Simulation summary

Formula	Space group	Theory	net magnetization [μ_B/atom]	measured
Sr2FeMoO6	P4/mmm	r²SCAN	0.00	Sr2FeMoO6 (tetragonal double perovskite, I4/m): saturation moment per atom 0.34 μB (ceramic, SQUID magnetometry)
K3MnO4	#31	PBE	0.25	-
Se6Br2	#5	r²SCAN+rVV10	0.00	-
Li4TiO4	#63	PBE	0.00	-
MgNiTc2O6	#146	r²SCAN+U	0.00	-
ordered Cs0.5Rb0.5PaSe3	#11	r²SCAN	0.00	-
Ba2CrWO6	#139	r²SCAN+U+rVV10	0.00	-
Ag2S	#134	r²SCAN+D4	0.00	-
Cs2NiVF6	#225	r²SCAN+U	0.50	-
K6Lu5VO12	#160	r²SCAN+U	0.00	-
La2O3Te	#71	r²SCAN+rVV10	0.00	-
Na3NiCoMnO6	#8	r²SCAN+U	0.00	-
Cs2Zn3SnP4	#132	PBE	0.00	-
Cr2TeO6	P42/mnm	r²SCAN	0.00	-
YOsC	#131	PBE	0.00	-
CuAu-I ordered InGaAs2	P-4m2	r²SCAN	0.00	-